DFT results

When InGa2Sb3 (Imm2) is calculated with PBE, the unit-cell parameter a is 4.479 Å, the b-axis length is 13.45 Å, the lattice constant c is 6.351 Å, the ρ_calc is 5.380 g/cc and the average nearest-neighbour interatomic distance is 2.713 Å.
When hexagonal GaBS₂ (No. 187) (ε_biax = +1.2% in the (0001) plane) is calculated with rev-vdW-DF2, the unit-cell parameter a is 3.326 Å, the lattice constant c is 14.70 Å, the ρ_calc is 3.410 g/cc, the average nearest-neighbour interatomic distance is 2.090 Å, the distance from sulfur to the closest atom in its first coordination shell is 2.087 Å and the d_max from S to its first coordination shell is 2.276 Å.
We ran r2SCAN+D3(BJ) on trigonal ZrTaSnSe₆ (No. 156) ([11-20] axis strained uniaxially by +0.5%) and found that its unit-cell parameter a is 3.704 Å, its lattice constant c is 18.59 Å, its ρ_calc is 6.483 g/cc, its average nearest-neighbour interatomic distance is 2.661 Å, its distance from tantalum to the closest atom in its first coordination shell is 2.633 Å and its d_max from Ta to its first coordination shell is 2.637 Å.
When trigonal SiGe (No. 156) is calculated with PBEsol, the unit-cell parameter a is 3.931 Å, the lattice constant c is 9.621 Å, the ρ_calc is 3.897 g/cc, the average nearest-neighbour interatomic distance is 2.390 Å, the distance from germanium to the closest atom in its first coordination shell is 2.406 Å and the d_max from Ge to its first coordination shell is 2.456 Å.
In experiments on unstrained Cu2ZnSnS4 (kesterite, I-4), a = 5.427, c = 10.848 Å (X-ray diffraction) and the density is 4.6 g/cm³ (X-ray density from cell and atomic weights, approximate). We ran PBEsol on Cu2ZnSnS4 (I-4) (+1% uniaxial strain along [001]) and found that its unit-cell parameter a is 5.361 Å, its lattice constant c is 10.88 Å, its ρ_calc is 4.668 g/cc, its average nearest-neighbour interatomic distance is 2.308 Å, its distance from sulfur to the closest atom in its first coordination shell is 2.281 Å and its d_max from S to its first coordination shell is 2.444 Å.
As measured, unstrained ErSb (NaCl type, Fm-3m) has a = 6.106 Å. When NaCl-type ErSb (ε_biax = -2% in the (111) plane) is calculated with PBE, the unit-cell parameter a is 6.223 Å, the ρ_calc is 7.980 g/cc, the average nearest-neighbour interatomic distance is 3.111 Å, the distance from antimony to the closest atom in its first coordination shell is 3.111 Å, the d_max from Sb to its first coordination shell is 3.111 Å and the perpendicular strain ε⊥ along the (111) normal is 2.868 %.
When trigonal La₅LuO₉ (No. 156) is calculated with PBE, the unit-cell parameter a is 3.890 Å, the lattice constant c is 18.35 Å, the ρ_calc is 7.000 g/cc and the average nearest-neighbour interatomic distance is 2.389 Å.
Experimentally, TiO2 (Pbca) has a = 5.138 Å (single crystal, 298 K, single-crystal X-ray diffraction, on the paper's own axes) and a density of 4.1 g/cm³ (brookite, mineral specific gravity). When brookite TiO₂ (No. 61) is calculated with PBE, the unit-cell parameter a is 5.176 Å, the b-axis length is 9.265 Å, the lattice constant c is 5.507 Å, the ρ_calc is 4.017 g/cc, the average nearest-neighbour interatomic distance is 1.888 Å and the distance from oxygen to the closest atom in its first coordination shell is 1.867 Å.
When orthorhombic PdNiGe₂ (No. 31) (ε_biax = +1.5% in the (001) plane) is calculated with r2SCAN, the unit-cell parameter a is 3.576 Å, the b-axis length is 5.635 Å, the lattice constant c is 5.954 Å, the ρ_calc is 8.592 g/cc, the average nearest-neighbour interatomic distance is 2.419 Å and the distance from palladium to the closest atom in its first coordination shell is 2.410 Å.
We ran PBEsol on rhombohedral InAl (No. 166) (at 4 gigapascals) and found that its unit-cell parameter a is 3.097 Å, its lattice constant c is 14.30 Å, its ρ_calc is 5.947 g/cc, its average nearest-neighbour interatomic distance is 2.979 Å, its distance from aluminum to the closest atom in its first coordination shell is 2.979 Å and its d_max from Al to its first coordination shell is 3.097 Å.
When orthorhombic WMoO₆ (No. 38) (ε_biax = +1.5% in the (001) plane) is calculated with rev-vdW-DF2, the unit-cell parameter a is 3.820 Å, the b-axis length is 3.835 Å, the lattice constant c is 14.06 Å, the ρ_calc is 6.058 g/cc, the average nearest-neighbour interatomic distance is 1.823 Å and the distance from tungsten to the closest atom in its first coordination shell is 1.712 Å.
We ran PBEsol on tetragonal La₂MnFeO₆ (No. 123) (at 5 gigapascals) and found that its unit-cell parameter a is 3.780 Å, its lattice constant c is 7.598 Å, its ρ_calc is 7.414 g/cc, its average nearest-neighbour interatomic distance is 2.042 Å and its mean distance d_avg of the 6 nearest atoms from the Mn site is 1.888 Å.
When RuPdGe (P4/nmm) (+1.5% biaxial strain in the (001) plane) is calculated with PBE, the unit-cell parameter a is 3.910 Å, the lattice constant c is 6.202 Å, the ρ_calc is 9.811 g/cc, the average nearest-neighbour interatomic distance is 2.479 Å, the distance from germanium to the closest atom in its first coordination shell is 2.462 Å and the d_max from Ge to its first coordination shell is 2.827 Å.
We ran r2SCAN on orthorhombic Li₃VO₄ (No. 62) ([001] axis strained uniaxially by -1.5%) and found that its unit-cell parameter a is 10.85 Å, its b-axis length is 6.321 Å, its lattice constant c is 4.972 Å, its ρ_calc is 2.646 g/cc, its average nearest-neighbour interatomic distance is 1.796 Å and its distance from oxygen to the closest atom in its first coordination shell is 1.714 Å.
When monoclinic SnSi₃Ge₄ (No. 6) is calculated with PBE, the unit-cell parameter a is 7.049 Å, the b-axis length is 4.061 Å, the lattice constant c is 7.066 Å, the ρ_calc is 4.295 g/cc, the average nearest-neighbour interatomic distance is 2.457 Å and the interaxial angle β in the conventional cell is 109.4 °.
We ran PBE on HfTi2O6 (C222) (at 1 GPa) and found that its unit-cell parameter a is 5.778 Å, its b-axis length is 10.28 Å, its lattice constant c is 6.450 Å, its ρ_calc is 3.208 g/cc, its average nearest-neighbour interatomic distance is 1.827 Å and its distance from titanium to the closest atom in its first coordination shell is 1.811 Å.